First-principles data

CuRh2N2Cl2 (R3m), neutral Rh-on-Cu antisite (3-fold site), 28-atom cell | GGA-PBEsol | DOS near EF (about ±0.4 eV): 0.467 states/eV per atom
intermetallic Hf4PdCd(1 0 0) surface (C2/m), 11.8 Å slab | GGA-PBE | DOS near EF (about ±0.2 eV): 1.394 states/eV per atom
B11 ZrAg, neutral Vac_Ag, 32 atoms/cell | r2SCAN+rVV10 | DOS near EF (about ±0.4 eV): 0.546 states/eV per atom
diamond cubic silicon(0 0 1) surface, 5.4 Å film with H-terminated surfaces | HSE06@PBE | ionization potential (IP): 5.8 eV
NiFe, (110) film, about 10 Å thick | GGA-PBEsol (remark: doubtful) | spin polarization P close to the Fermi level: -60.71 %
intermetallic Ni6Cu2AgIn3 (P-6m2) | PET-OMat-S (machine-learned potential) | Debye temperature ΘD from the average sound velocity: 297.5 K
Al2TaNbO8 (aluminum tantalum niobium oxide) (Cm), Cd_Al (site 1 of 2), substituted fraction x = 1/6 | SevenNet-0 (machine-learned potential) | substitution energy: 6.8 eV
LiNbO2 (P63/mmc), neutral Li-on-Nb antisite, 32-atom cell, from the pure elements | GGA-PBE (remark: doubtful: it includes the strain energy of another functional's geometry) | formation energy E_f: 1.8 eV
CoNiSi4 (cobalt nickel silicide) (C2/m), (1 0 0) surface plane, 12.3 Å slab | GGA-PBE | workfunction: 4.9 eV
In2GaAlAs4 (Cm), (010) surface, 6.3 Å film | MS2 (remark: doubtful: it includes the strain energy of another functional's geometry) | E_surf: 0.7 J/m²
LiAgCl2 (P4/mmm) | PET-OMAD-S (machine-learned potential) | bulk modulus K: 46 GPa
Al4PBi2Sb (P3m1) | PET-OMAD-S (machine-learned potential) | enthalpy of formation: 0.0 eV atom⁻¹
orthorhombic NiGe (Pnma) | PBE+rVV10L | calculated band gap Eg: 0.0 eV
B3 beryllium sulfide(1 1 0) surface, 10.3 Å slab | GGA-PBE | ionization potential (IP): 6.5 eV
IrCoGe2 (iridium cobalt germanide) (P21), (1 0 0) surface plane, 9.5 Å slab | PET-OMat-S (machine-learned potential) | E_surf: 1.3 J/m²
WMo3N4 (tungsten molybdenum nitride) (P-3m1) | r²SCAN (remark: doubtful: it includes the strain energy of another functional's geometry) | enthalpy of formation: -0.4 eV atom⁻¹
Nb8C5N (Cmmm) | PET-OMAD-S (machine-learned potential) | aggregate shear-wave velocity VS: 4.119 km/s | Debye temperature ΘD from the average sound velocity: 592.2 K
PbSn4Te5 (lead tin telluride) (I4/mmm), (1 1 0) surface plane, 6.4 Å slab | GGA-PBEsol | electron affinity (EA): 3.5 eV
spinel CuTi2S4 (Fd-3m) | LDA (remark: doubtful) | DOS near EF (about ±0.4 eV): 0.459 states/eV per atom
GeSi4C5 (I-4), Ga substituting for Ge, 1 in 4 | optB88-vdW (remark: doubtful: it includes the strain energy of another functional's geometry) | substitution energy: 1.1 eV
Zr8N5 (zirconium nitride) (P-4m2), Sn_Zr (site 1 of 4), dopant: Sn, 12.5% | WC | DOS near EF (about ±0.4 eV): 0.468 states/eV per atom
strontium digallide (P6/mmm), neutral Vac_Sr, 24 atoms/cell | GGA-PBEsol | DOS near EF (about ±0.4 eV): 0.519 states/eV per atom
Sc2VN3 (P-3m1) | RPBE | DOS near EF (about ±0.2 eV): 0.271 states/eV per atom
Ti2CN (P4/mmm), O_N, dopant: O, 25% | r²SCAN | DOS near EF (about ±0.4 eV): 0.318 states/eV per atom
TiMoC (titanium molybdenum carbide) (P3m1), (11-20) surface plane, 6.0 Å slab | RPBE | calculated band gap Eg: 0.0 eV
RuNi, (100) film, about 8 Å thick ({111} on the underlying cubic axes), with Cu for the outermost Ni | GGA-PBEsol | DOS near EF (about ±0.2 eV): 1.079 states/eV per atom
CrReO4 (chromium rhenium oxide) (P-43m) | HSEsol | calculated largest spacing between adjacent energy levels near the Fermi level: 0.877 eV | calculated energy gap between occupied and unoccupied states: 0.877 eV | highest spin moment of any atom: 3.309 μ_B [measured: CrReO4 (C2/m): ordered moment = 1.91 μB (for Cr, 2 K, neutron powder diffraction)]
In2NP (P3m1), neutral Vac_N, 36-site supercell, all Δμ = 0 relative to the elemental phases | GGA-PBEsol | formation energy E_f: 0.5 eV
PbSnSSe (R3m) | PET-OMat-S (machine-learned potential) | V/N: 27 Å³ per atom
SnSiGe2 (P3m1), Ta_Sn, substituted fraction x = 1/9 | GGA-PBE | substitution energy: 2.2 eV
Sn3Si5 (tin silicide) (P-43m), neutral Vac_Si (next to 4 Si), 32 atoms/cell | GGA-PBE | total magnetic moment per cell: 0.007 μ_B | highest spin moment of any atom: 0.000 μ_B
MoW2SeS5, sheet | GGA-PBEsol | average nearest-neighbour interatomic distance: 2.409 Å | thickness excluding van der Waals radii: 3.288 Å | lattice parameter a: 5.480 Å | unit-cell parameter b: 9.492 Å | mean bond length at the Mo site for 6-fold coordination: 2.418 Å | mean bond length at the W site for 6-fold coordination: 2.417 Å